Calculated properties

| Formula | Symmetry | Theory | Result | measured |
|---|---|---|---|---|
| Lu₃Li₃Te₂O₁₂ | R3 | HSE06 | formation energy per atom -2.33 eV/atom | - |
| Sc2RuGe2 | C2/m | r2SCAN | volume per atom 18.0 Å^3/atom | - |
| AgP2 | P21/c | PBE | volume per atom 19.3 Å^3/atom | volume 18.76 Å³/atom (diffraction) |
| Ti3RhPd2Si3 | Amm2 | r2SCAN | volume per atom 14.6 Å^3/atom | - |